- ZrPd2Zn2 (P4/mbm): MACE-MPA-0 (machine-learned potential) VRH shear modulus G 43.41 GPa, E_VRH 117.2 GPa, second-order elastic constant C11 178.1 GPa, second-order elastic constant C12 105.7 GPa, second-order elastic constant C13 97.96 GPa, second-order elastic constant C33 208.1 GPa
- hexagonal Ca3Ga3PtSn2 (P-62m), (10-10) face, 18.7 Å thick film: r2SCAN meta-GGA nearest-neighbor distance averaged over all atoms 2.827 Å, film thickness t from the outermost nuclear positions 17.52 Å, shortest interatomic distance 2.668 Å
- orthorhombic IrF4 (iridium tetrafluoride) (Fdd2): HSE06 hybrid DFT a-axis lattice constant 9.278 Å, lattice constant b 9.640 Å, cell length c 6.031 Å, ρ 6.606 g/cm³, nearest-neighbor distance averaged over all atoms 1.902 Å, shortest interatomic distance 1.840 Å; vs expt.: a = 9.64 Å (296 K, X-ray powder diffraction, on the paper's own axes)
- Zn6S5Te (C2), (100) surface, 5.8 Å film: vdW-DF3-opt2 conduction band minimum below the vacuum level 3.98 eV
- triclinic La4O9Y2 (P1), N_O defect (site 8 of 9), sublattice concentration 1/18: HSE06 hybrid DFT a-axis lattice constant 3.877 Å, lattice constant b 6.038 Å, cell length c 10.11 Å, mean distance between the dopant and its 4 nearest neighbours 2.418 Å, per-atom volume change ΔV/V0 0.491 %
- monoclinic ordered Sn0.2Ge0.6Si0.2 (Cm): r2SCAN+SOC N(E) within ~0.4 eV of EF 0.041 states/eV per atom
- rhombohedral BiLaO6PbSn (R3): HSE06 hybrid DFT (remark: doubtful: it includes the strain energy of another functional's geometry) La2PbSnO6–Bi2PbSnO6 mixing energy (R3 endmembers as reference) 3.485 meV atom⁻¹
- tetragonal TaZn3 (P4/mmm), W_Ta defect, sublattice concentration 1/8: BEEF-vdW N(E) within ~0.4 eV of EF 0.296 states/eV per atom
- trigonal MnO6PbTe (P312), neutral V_O defect, cell size N_atoms = 27: GGA-PBEsol (remark: not the ground state) theoretical largest energy gap near the Fermi level 0.814 eV, theoretical energy separation between the highest filled and lowest empty states 0.814 eV
- La6NbO12 (R-3), Ca substituting for La, 1 in 12: r2SCAN meta-GGA (remark: doubtful: the average over energy may be far from the value at the Fermi level itself, and can even change the other way) N(E) within ~0.4 eV of EF 0.869 states/eV per atom
- hexagonal O11SrTa4 (P6322): BLYP (remark: doubtful: it includes the strain energy of another functional's geometry) enthalpy of formation -3.24 eV per atom
- tetragonal GaMgRu (I4mm), (110) face, 9.0 Å thick film: HSE06 hybrid DFT (remark: doubtful: it includes the strain energy of another functional's geometry) E_surf 1.64 J/m^2
- KRhSe2 (P-3m1): GGA-PBEsol directionally averaged hole effective mass (harmonic mean) 1.290 m_0, VRH shear modulus G 30.92 GPa, E_VRH 78.89 GPa, second-order elastic constant C11 114.9 GPa, second-order elastic constant C12 42.83 GPa
- rhombohedral Al5Mo (R-3c): PBEsol+DMFT long-time d-shell moment in the paramagnet (maximum over sites) 0.035 μ_B, maximum instantaneous local moment of a d shell 1.726 μ_B
- tetragonal ordered CoGa0.8Al0.2 (P4/mmm), (110) face, 8.0 Å thick film: MACE-MPA-0 (machine-learned potential) E_surf 1.59 J/m^2
- triclinic C6Hf5Nb4 (P1): HSE03 N(E) within ~0.4 eV of EF 0.280 states/eV per atom
- rhombohedral BiSb2Te4 (R-3m): DFT-LDA wavenumber of the lowest-lying optical phonon at the Brillouin zone centre (negative if imaginary) 48.67 cm-1
- hexagonal CNb2P (P63/mmc), (11-20) face, 6.5 Å thick film: r2SCAN meta-GGA E_surf 2.54 J/m^2
- monoclinic AlCo3Cu (P2/m): GGA-PBEsol enthalpy of formation 0.04 eV per atom
- orthorhombic Br2ClTl3 (Immm), (001) face, 13.7 Å thick film: HSE06 hybrid DFT theoretical energy gap 3.50 eV
- tetragonal Sc5SiTe4 (I4/m): HSE06 hybrid DFT N(E) within ~0.2 eV of EF 0.503 states/eV per atom
- Ta5Ru7 (P-3m1): PET-OMat-S (machine-learned potential) enthalpy of formation -0.13 eV per atom
- tetragonal In2Rh2Zn (P4/mbm), (100) face, 9.8 Å thick film: GGA-PBEsol N(E) within ~0.2 eV of EF 0.573 states/eV per atom
- trigonal ordered Mg0.125Hg0.25Zn0.625S (P3m1), Ga_Zn defect (site 4 of 5), sublattice concentration 1/15: GGA-PBEsol substitution energy E_sub 1.13 eV